Simulation summary

tetragonal Hg5Zn2Te7 (I-4m2) by rev-vdW-DF2 -> V/N 35 A^3/atom
rhombohedral HgZn3SeTe3 (R3m) by hybrid DFT (HSE06) -> V/N 29 A^3/atom
BeH2 (I-42d), -3.6% uniaxial strain along [100] by DFT (r2SCAN) -> V/N 8 A^3/atom [observed: unstrained BeH2 (Ibam): volume = 8.09 Å³/atom (diffraction)]
tetragonal Lu8Si5C (I-4) by HSE12 -> V/N 22 A^3/atom
MoTlOCl4 (C2), -1.5% biaxial strain in the (100) plane by rVV10 -> V/N 24 A^3/atom
tetragonal Be2SSe (I-42d), 15 GPa by DFT (PBEsol) -> V/N 14 A^3/atom
monoclinic Sc4N2O3 (C2/m) by DFT (r2SCAN) -> V/N 12 A^3/atom
tetragonal MgAg2SnS4 (P-42m) by PET-OMat-S (machine-learned potential) -> V/N 24 A^3/atom
MgAgZn (I4mm) by DFT (r2SCAN) -> V/N 17 A^3/atom
hexagonal W2GaC (P63/mmc) by DFT (PBEsol) -> V/N 13 A^3/atom
tetragonal NaAlS2 (I-4m2) by DFT (PBEsol) -> V/N 20 A^3/atom
In3Ga2P2Sb3 (C2), -1.6% biaxial strain in the (010) plane by DFT (PBEsol) -> V/N 28 A^3/atom
In6BP4As3 (R3m) by DFT (r2SCAN) -> V/N 25 A^3/atom
trigonal MgCdZnO3 (P3m1), 15 GPa by PBEsol+D3 -> V/N 12 A^3/atom
cubic Li2ZnSi (F-43m) by PET-OMAD-S (machine-learned potential) -> V/N 13 A^3/atom [observed: Li2ZnSi (P-3m1): volume = 16.06 Å³/atom (diffraction)]
orthorhombic Ti2GaGe3 (Amm2), biaxially strained by +0.8% in the (001) plane by DFT (r2SCAN) -> V/N 16 A^3/atom